Calculated properties

Formula; Space group; System; Theory; E_f [eV per atom]; expt.
ScAs; P63/mmc; -; PBE; -1.30; ScAs (NaCl type, Fm-3m): formation enthalpy -272.7 kJ/mol (298 K)
Na2ZnSe2; Ibam; -; r2SCAN+rVV10; -1.10; -
VOF; P213; -; r2SCAN+rVV10; -2.91; -
Fe2Mn2Se5; P1; -; r2SCAN; -0.57; -
SrFrSb; P63/mmc; -; r2SCAN+rVV10; -0.85; -
MgKPO4; P21/c; -; r2SCAN; -2.72; -
Yb2LiCl5; C2/c; -; r2SCAN; -2.48; -
Sr2CoTiO6; Fm-3m; -; r2SCAN; -2.70; -
Li8Al; R-3; -; PBE; -0.05; -
AgRbCl3; I4/mmm; -; r2SCAN+D3; -1.35; -
PdCl2; Cccm; -; r2SCAN+rVV10; -0.63; PdCl2 (phase not stated): formation enthalpy -39 kcal/mol
EuCO3; Pmmn; -; r2SCAN+rVV10; -2.37; -
MoGdBa2O6; C2/m; -; r2SCAN+U; -3.04; -
Al2Ge2O7; P-31m; -; r2SCAN+rVV10; -2.46; -
Zr3VSb5; P63/mcm; -; PBE; -0.33; -
CrB-type YbSi; -; -; r2SCAN; -0.73; formation enthalpy -102.2 kJ/mol (298 K, Knudsen effusion mass spectrometry and weight loss)
NbYC2; Pnma; without spin polarization; r2SCAN; -0.53; -
vacancy-ordered double perovskite HfCs2I6; -; -; r2SCAN; -1.46; -
Pd3BaAs2Te2; R-3m; -; r2SCAN+rVV10; -0.65; -
BrF; P1; -; r2SCAN+rVV10; -0.60; -
CaSrSiO4; Pnma; -; r2SCAN; -3.30; -
YOBr; Pmmn; -; r2SCAN; -3.17; -
Sc3Cs5Sb2Te10; C2/m; -; r2SCAN+D3; -1.13; -
RbYS2; R-3m; -; r2SCAN+rVV10; -2.18; -